ZnSiSbAs (space group I212121) by PBE0 → calculated min. direct gap 1.629 eV
tetragonal LiAgAlInS₄ (space group I-4, #82), shear strain of +0.75% between the [001] and [100] directions by DD-r²SCANH → calculated min. direct gap 3.738 eV
triclinic C₁₈H₁₄O₂S₂ (space group P-1, #2), at 4 gigapascals by rev-vdW-DF2 → calculated min. direct gap 0.956 eV
tetragonal VIrGe (space group P-42m, #111), in the unit cell of TaIrGe by r²SCAN+D3(BJ) (remark: doubtful: the gap is so narrow that the bands may be crossed or inverted) → calculated min. direct gap 0.162 eV
monoclinic La₂Zr₂SiO₉ (space group C2/m, #12) by DFT-HSE06 → calculated min. direct gap 5.458 eV
monoclinic CuNCO (space group P2₁/m, #11), biaxial ε∥ = +1.5%, (001) plane by evGW@r²SCAN → calculated min. direct gap 5.830 eV
monoclinic C₅H₁₄ClN₃ (space group P2₁/c, #14) by DFT-r2SCAN → calculated min. direct gap 4.970 eV
rhombohedral ordered Cd₀.₂Hg₀.₄Zn₀.₄S (space group R3m, #160) by DFT-HSE06 → calculated min. direct gap 1.255 eV, hole conductivity effective mass (directional harmonic mean) 0.368 m₀
tetragonal PbTiO3 (space group P4mm), +0.75% shear strain between [110] and [001] by DFT-HSE06 → calculated min. direct gap 3.959 eV, hole conductivity effective mass (directional harmonic mean) 0.549 m₀, strain energy Es 0.105 meV per atom, σ_shear 0.341 GPa
cubic Sr₃SiS (space group Pm-3m, #221) by CAM-B3LYP → calculated min. direct gap 2.568 eV
Cu4ZnCdSn2S8 (space group C2), -2% biaxial strain in the (001) plane by DFT (LDA) → calculated min. direct gap 0.334 eV
triclinic CaZrSiGeO₇ (space group P1, #1), under biaxial strain of -2.4% in the (001) plane, other dimensions fixed by DFT-r2SCAN → calculated min. direct gap 5.438 eV
SiO2 (space group Cc) by r²SCAN0 → calculated min. direct gap 8.496 eV; vs lab value: SiO2 (P42/mnm): optical gap = 8.75 eV (single crystal, 290 K, optical absorption threshold)
monoclinic C₁₈H₁₂N₂O₂ (space group C2, #5), at 4 gigapascals by rev-vdW-DF2 → calculated min. direct gap 2.671 eV
Zr3TiSe8 (space group P-43m) by DFT-HSE06 → calculated min. direct gap 1.068 eV
Rb2TaSBr5 (space group I4mm) by DFT-r2SCAN → calculated min. direct gap 2.041 eV